DFT results

| formula | symmetry | case | method | volume [Å^3/atom] | lab value |
|---|---|---|---|---|---|
| PbCdS2 | P-4m2 | - | DFT (PBEsol) | 29 | - |
| β-Li3N | P63/mmc | - | PBE+D4 | 8 | Li3N (P6/mmm): volume = 11.36 Å³/atom (diffraction) |
| 2H-SnS2 | P-3m1 | -0.8% biaxial strain in the (0001) plane | MACE-MPA-0+D3(BJ) (machine-learned potential) | 22 | - |
| zinc-blende aluminum arsenide | - | uniaxial strain ∥ [001]: +4.5% | LAK | 24 | unstrained AlAs (F-43m): volume = 22.67 Å³/atom (diffraction) |
| WAs | I41md | - | PET-OMAD-S (machine-learned potential) | 16 | - |
| zinc-blende gallium arsenide | F-43m | uniaxial strain ∥ [110]: -1% | DFT (PBEsol) | 23 | unstrained GaAs (F-43m): volume = 22.59 Å³/atom (diffraction) |
| ZnTe (zinc telluride) | F-43m | - | PET-OMAD-S (machine-learned potential) | 28 | volume = 28.22 Å³/atom (diffraction) |
| famatinite Ga3InAs4 | - | - | PET-MAD-S 1.6 (machine-learned potential) | 24 | - |
| antifluorite sodium sulfide | Fm-3m | biaxial ε_∥ = -2%, (001) plane | r²SCAN+D4 | 22 | unstrained Na2S (Fm-3m): volume = 23.39 Å³/atom (diffraction) |
| TaPd2 | Immm | - | DFT (PBEsol) | 15 | volume = 15.36 Å³/atom (diffraction) |
| epsilon-iron monosilicide | - | 4 GPa | DFT (PBEsol) | 11 | - |
| NbVC | P3m1 | - | optB86b-vdW | 13 | - |
| Zr3MoN4 | P-6m2 | - | SevenNet-0 (machine-learned potential) | 12 | - |
| MgHgSeTe | R3m | - | DFT (PBE) | 32 | - |
| tetragonal calcium disilicide | - | - | MACE-MPA-0 (machine-learned potential) | 20 | CaSi2 (P-3m1): volume = 22.25 Å³/atom (diffraction) |
| rhombohedral potassium niobate | - | 4 GPa | PET-OMAD-S (machine-learned potential) | 13 | KNbO3 (P4mm) at ambient pressure: volume = 12.98 Å³/atom (diffraction) |